When tetragonal ScAgSe2 (P42/m) is calculated with HSE06, the V/N is 33.6 Å³/atom.

When hexagonal CHF3 (P63) (P = 3 GPa) is calculated with LDA, the V/N is 8.9 Å³/atom.

When Sn3Cd4SeTe6 (C2/m) is calculated with PET-OMat-S (machine-learned potential), the V/N is 29.8 Å³/atom.

When orthorhombic MoO3 (Cmcm) (uniaxial strain ε = -1% along [010]) is calculated with r2SCAN+rVV10, the V/N is 12.1 Å³/atom. When unstrained MoO3 (Pnma) is measured, the volume is 12.69 Å³/atom (diffraction).